Within HSE06+D3, orthorhombic neodymium(III) telluride (Pnma, orthorhombic) is found to have a cell length a of 12.119 Å, a b of 4.339 Å and a c-axis length of 11.701 Å. Experimentally, Nd2Te3 (Pnma) has a = 12.186, b = 4.387, c = 11.869 Å (153 K, diffraction, on the paper's own axes).

orthorhombic lithium thiogermanate (Pnma, orthorhombic) was studied in r2SCAN, where its cell length a equals 14.056 Å, its b equals 7.744 Å and its c-axis length equals 6.172 Å. Experiment gives Li4GeS4 (Pnma) a = 14.034, b = 7.755, c = 6.15 Å (diffraction, on the paper's own axes).

Within r2SCAN, orthorhombic iridium disulfide (Pnma, orthorhombic) is found to have a cell length a of 19.962 Å, a b of 3.582 Å and a c-axis length of 5.658 Å. In the lab, it shows a = 19.791, b = 3.567, c = 5.624 Å (diffraction, on the paper's own axes).

tetragonal calcium carbide (I4/mmm, tetragonal) was studied in HSEsol, where its cell length a equals 3.832 Å and its c-axis length equals 6.344 Å. As measured, it has a = 3.87, c = 6.37 Å (C11, CaC2 type, form stable below 480 C).

orthorhombic barium iron selenide (BaFe2Se3) (Pnma, orthorhombic) was studied in AM05, where its cell length a equals 11.559 Å, its b equals 5.306 Å and its c-axis length equals 8.926 Å. In the lab, BaFe2Se3 (Pnma) shows a = 11.94, b = 5.444, c = 9.174 Å (orthorhombic, double chains of edge-sharing FeSe4 tetrahedra, Pnma setting, powder XRD, on the paper's own axes).

HgCl (I4/mmm) was studied in RPBE (remark: it relaxed far from the starting structure), where its cell length a equals 5.645 Å and its c-axis length equals 11.294 Å. When it is measured, a = 4.478, c = 10.91 Å (calomel, 299 K, X-ray diffraction).

KEuGeS4 (P21) was studied in r2SCANh, where its cell length a equals 6.638 Å, its b equals 6.756 Å, its c-axis length equals 8.614 Å and its angle β between lattice vectors a and c equals 107.21 °.

β-sodium disulfide was studied in r2SCAN0, where its cell length a equals 4.450 Å and its c-axis length equals 10.220 Å. As measured, it has a = 4.494, c = 10.228 Å (β, Li2O2 type, X-ray diffraction).

Within HSE06, MgCu2-type LuAl2 is found to have a cell length a of 7.748 Å. Measurements on it find a = 7.742 Å (powder XRD).

Within HSE06, KB6 (Pm-3m) is found to have a cell length a of 4.207 Å. In experiments on KB6 (Pm-3m), a = 4.232 Å (CaB6 type, 300 K, X-ray diffraction).

CaTa4O11 (P6322) was studied in revTPSS, where its cell length a equals 6.232 Å and its c-axis length equals 12.350 Å. In experiments on it, a = 6.23, c = 12.22 Å (calciotantite).

Within r2SCAN+D3, body-centered cubic silver orthophosphate is found to have a cell length a of 5.986 Å. When Ag3PO4 (P-43n) is measured, a = 6.004 Å (cubic, X-ray diffraction).

Within r2SCAN, PrFe4P12 (Im-3) is found to have a cell length a of 7.798 Å. When PrFe4P12 (Im-3) is measured, a = 7.813 Å (diffraction).

Within revPBE+D3, cubic Cu12Sb4S13 (I-43m, cubic) is found to have a cell length a of 10.119 Å. In experiments on it, a = 10.327 Å (tetrahedrite).

Within r2SCAN, nickel is found to have a cell length a of 3.477 Å. When it is measured, a = 3.524 Å (fcc).

Within optB86b-vdW, cubic ordered Ba0.5Sr0.5TiO3 (Fm-3m, cubic) is found to have a cell length a of 7.907 Å.

Within PBEsol, tetragonal lead(II,IV) oxide is found to have a cell length a of 8.835 Å and a c-axis length of 6.670 Å. As measured, it has a = 8.8, c = 6.56 Å (minium).

Within MS2, isoferroplatinum (FePt3) is found to have a cell length a of 3.853 Å. As measured, it has a = 3.88 Å (L1_2).

Within PBE, cubic zirconium carbide is found to have a cell length a of 4.710 Å. In the lab, ZrC (Fm-3m) shows a = 4.683 Å (NaCl type, 296 K).

Within B3LYP, WOF4 (P-1) (remark: it relaxed far from the starting structure) is found to have a cell length a of 6.182 Å, a b of 9.922 Å, a c-axis length of 12.277 Å, an interaxial angle alpha of 110.14 °, an angle β between lattice vectors a and c of 91.19 ° and a unit cell angle ∠(a, b) of 93.34 °.

TaFe2 (P63/mmc) was studied in PBE0, where its cell length a equals 4.941 Å and its c-axis length equals 8.027 Å. Experiment gives it a = 4.825, c = 7.875 Å (C14).

Within optB88-vdW, CuSCN (Pbca) is found to have a cell length a of 6.632 Å, a b of 11.052 Å and a c-axis length of 7.179 Å. When CuSCN (Pbca) is measured, a = 6.662, b = 10.994, c = 7.224 Å (diffraction, on the paper's own axes).

Within PBE0, Cs2In2(Te4O10)(TeO3)2 (P-1) is found to have a cell length a of 5.834 Å, a b of 7.976 Å, a c-axis length of 11.334 Å, an interaxial angle alpha of 78.60 °, an angle β between lattice vectors a and c of 89.71 ° and a unit cell angle ∠(a, b) of 71.92 °.

Within r2SCAN+D4, langasite-type STGS is found to have a cell length a of 8.277 Å and a c-axis length of 5.069 Å. Measurements on Sr3Ga3TaSi2O14 (P321) find a = 8.293, c = 5.078 Å (diffraction).

lacunar spinel AlV4S8 (F-43m, cubic) was studied in r2SCAN+rVV10, where its cell length a equals 9.656 Å. In experiments on it, a = 9.688 Å (single crystal, single-crystal X-ray diffraction).

monoclinic rubidium lead chloride (RbPb2Cl5) (P2_1/c, monoclinic) was studied in r2SCAN+D4, where its cell length a equals 8.992 Å, its b equals 7.995 Å, its c-axis length equals 12.541 Å and its angle β between lattice vectors a and c equals 90.14 °.

Within r2SCAN, hexagonal lutetium cobalt boride (LuCo3B2) (P6/mmm, hexagonal) is found to have a cell length a of 4.971 Å and a c-axis length of 2.936 Å. As measured, it has a = 4.959, c = 3.035 Å (298 K).

cubic tantalum nitride was studied in PBE, where its cell length a equals 4.418 Å. Experimentally, it has a = 4.336 Å (δ, fcc).

LuAg2 (I4/mmm) was studied in revPBE+D3, where its cell length a equals 3.589 Å and its c-axis length equals 9.052 Å. As measured, it has a = 3.628, c = 9.113 Å (MoSi2 type).

cubic rubidium borohydride (F-43m, cubic) was studied in rev-vdW-DF2, where its cell length a equals 6.891 Å.

Within BEEF-vdW, perovskite potassium magnesium fluoride is found to have a cell length a of 4.098 Å. Experimentally, it has a = 3.978 Å.

NaGe3P3 (Pmc21) was studied in BLYP, where its cell length a equals 3.739 Å, its b equals 8.580 Å and its c-axis length equals 11.026 Å. In experiments on it, a = 3.628, b = 8.407, c = 10.332 Å (93 K, diffraction, on the paper's own axes).